Simulation summary

triclinic zinc molybdate in P1̄ by r2SCANh -> theoretical Eg 4.88 eV; vs experiment: optical gap = 3.96 eV (roughly, as the cut-off of a 2 mm thickness, at an unstated temperature, by optical transmission, on a single crystal)
Na5Al3F14 in P4/mnc by vdW-DF-cx -> cell volume per atom 11.9 Å³ per atom; vs experiment: volume = 11.63 Å³/atom (diffraction)
zinc blende gallium phosphide in F4̄3m by PET-OMat (a learned potential that was trained on PBE), at its own relaxed structure and not DFT's -> cell volume per atom 20.9 Å³ per atom; vs experiment: volume = 20.24 Å³/atom (diffraction)
orthorhombic ScSI in Pmmn by r²SCAN -> formation energy -1.89 eV atom⁻¹
tetragonal Sn₂ZnK₂Se₆ in P4/ncc by B3LYP -> formation energy -0.85 eV atom⁻¹
orthorhombic terbium manganite by rVV10 -> cell volume per atom 11.7 Å³ per atom; vs experiment: volume = 11.49 Å³/atom (diffraction)
C1b NiMnSb by vdW-DF3-opt2 -> cell volume per atom 16.8 Å³ per atom; vs experiment: volume = 17.23 Å³/atom (diffraction)
scheelite-type PWO by optB86b-vdW -> isotropic modulus of rigidity 26.4 GPa, E (polycrystalline average) 70.7 GPa, aggregate Poisson's ratio 0.339, single-crystal elastic constant C11 112 GPa, single-crystal elastic constant C12 69.7 GPa, single-crystal elastic constant C13 52.3 GPa